When trigonal YMoSe3 (P3m1, trigonal) (+1.5% [11-20] uniaxial strain) is calculated with DFT-LDA, the near-Fermi-level density of states (DOS, window half-width ≈ 0.2 eV) is 0.889 states/eV per atom and the highest spin magnetic moment among all atomic sites is 0.000 μB.

As measured, unstrained Fe (Im-3m) has a volume of 11.64 Å³/atom (10 K, diffraction). We ran PET-OMAD-S (machine-learned potential) on cubic iron (Fe) (Fm-3m, cubic) (+0.8% (001) biaxial strain) and found that its atomic volume is 9.9 A^3/atom.